{"compound": "Al₂PSb", "space_group": "P4̄m2, No. 115", "method": "PBE0", "calculated E_g^dir [eV]": 1.950}
{"compound": "ZrSnO4", "space_group": "P-3m1", "system": "-1.5% biaxial strain in the (0001) plane", "method": "GGA-PBE", "calculated E_g^dir [eV]": 2.599}
{"compound": "wurtzite carborundum", "system": "+1% uniaxial strain along [0001], other dimensions held", "method": "GGA-PBE", "calculated E_g^dir [eV]": 4.001, "experiment": "unstrained SiC (3C, F-43m): smallest direct gap 6.0 eV (298 K)"}
{"compound": "kalsilite (KAlSiO₄)", "space_group": "P6₃, No. 173", "system": "-2% biaxial strain in the (0001) plane", "method": "HSE06@PBE", "calculated E_g^dir [eV]": 6.577}
{"compound": "B1 rubidium hydride", "method": "PBE0@PBE", "calculated E_g^dir [eV]": 4.564, "experiment": "band gap 4.91 eV (powder, optical transmission)"}
{"compound": "Sc3AlN4", "space_group": "R-3m", "method": "mBJ", "calculated E_g^dir [eV]": 2.382}
{"compound": "TaNbV₂O₁₀", "space_group": "Amm2, No. 38", "method": "PW91", "calculated E_g^dir [eV]": 1.582}
{"compound": "CdAl2O4", "space_group": "Fd-3m", "system": "on the lattice of ZnAl2O4", "method": "GGA-PBEsol", "calculated E_g^dir [eV]": 3.259}